{"compound": "MgCrVO4", "space_group": "Imma, #74", "method": "r²SCAN+U", "bulk modulus [GPa]": 182}
{"compound": "KAlTe2", "space_group": "I4/mcm, #140", "method": "r²SCAN+rVV10", "bulk modulus [GPa]": 24}
{"compound": "GaAlSb2", "space_group": "R3m", "method": "r²SCAN+rVV10", "bulk modulus [GPa]": 57}
{"compound": "BiAuO2", "space_group": "C2/c, #15", "method": "r2SCAN", "bulk modulus [GPa]": 18}
{"compound": "ThTaC2", "space_group": "Pnma, #62", "method": "r2SCAN", "bulk modulus [GPa]": 212}
{"compound": "Np2Ni3Si5", "space_group": "Ibam, #72", "method": "r2SCAN", "bulk modulus [GPa]": 139}
{"compound": "Mg2Cd3TeS4", "space_group": "I-4m2", "method": "r2SCAN", "bulk modulus [GPa]": 55}
{"compound": "Hg5Ga2S8", "space_group": "I-4m2, #119", "method": "r²SCAN+rVV10", "bulk modulus [GPa]": 51}
{"compound": "Tl2GeSe3", "space_group": "P-1, #2", "method": "r2SCAN", "bulk modulus [GPa]": 16}
{"compound": "ZrNb2W", "space_group": "Fm-3m, #225", "method": "r2SCAN", "bulk modulus [GPa]": 178}
{"compound": "rock-salt LaSe", "method": "r2SCAN", "bulk modulus [GPa]": 73, "lab value": "bulk modulus = 74 GPa (powder, synchrotron X-ray diffraction in a diamond anvil cell)"}
{"compound": "Ca2FeMoO6", "space_group": "P21/c", "method": "r²SCAN+U", "bulk modulus [GPa]": 149}
{"compound": "Fe3Ni2", "space_group": "I4/mmm", "method": "r2SCAN", "bulk modulus [GPa]": 182, "lab value": "Fe0.60Ni0.40 (alloy, Fm-3m): bulk modulus = 129 GPa (paramagnetic-state modulus)"}
{"compound": "CaZnTeS", "space_group": "R3m", "method": "r2SCAN", "bulk modulus [GPa]": 43}
{"compound": "Cd3ZnS4", "space_group": "Pmn2_1, #31", "method": "r²SCAN+rVV10", "bulk modulus [GPa]": 67}
{"compound": "CaIr2O6", "space_group": "P-31m", "method": "r2SCAN", "bulk modulus [GPa]": 111}
{"compound": "HfTi6Sn4", "space_group": "R-3m, #166", "method": "r2SCAN", "bulk modulus [GPa]": 110}
{"compound": "Pr5Pd2Bi", "space_group": "I4/mcm, #140", "method": "r²SCAN+rVV10", "bulk modulus [GPa]": 58}
{"compound": "Ba4PtO6", "space_group": "R-3c, #167", "method": "r2SCAN", "bulk modulus [GPa]": 86}
{"compound": "In3Se2S2", "space_group": "C2/m", "method": "r2SCAN", "bulk modulus [GPa]": 49}
{"compound": "DyTiSbO6", "space_group": "Pna2_1, #33", "method": "r2SCAN", "bulk modulus [GPa]": 189}
{"compound": "Bi3Te2Se2", "space_group": "C2/m", "method": "r²SCAN+rVV10", "bulk modulus [GPa]": 34}
{"compound": "WMo3", "space_group": "Fm-3m, #225", "method": "r2SCAN", "bulk modulus [GPa]": 285}
{"compound": "half-Heusler MnCoSb", "space_group": "F-43m", "method": "r2SCAN", "bulk modulus [GPa]": 103}